BaEr2ZnO5 (Pnma): calculated and measured properties

Volume: measured: 13.72 Å³/atom (diffraction); 13.61 Å³/atom (diffraction) | calculated: PBE 13.83 Å³/atom; BLYP 14.36 Å³/atom; RPBE 14.28 Å³/atom; r²SCANh 13.38 Å³/atom; r2SCAN 13.45 Å³/atom; revPBE 14.15 Å³/atom; HSE06+D3 13.07 Å³/atom; LDA 12.81 Å³/atom; r²SCAN+D3 13.32 Å³/atom; HSEsol 13.08 Å³/atom; r²SCAN0 13.29 Å³/atom; HSE06 13.48 Å³/atom; PBE0 13.47 Å³/atom; PBEsol 13.23 Å³/atom
Static dielectric constant: measured: 16.3 (ceramic, at 9.9 GHz) | calculated: PBE+D3 20.2; HSE06+D3 17.1; HSE06 19.3; r²SCAN+rVV10 17.4; B3LYP 20.8; r²SCAN+D4 18; BLYP 24.5; r²SCAN+D3 17.7; r2SCAN 18.3; PBE0 19; revPBE 24.3; LDA 18.3; PBE 22.2; PBEsol 19.8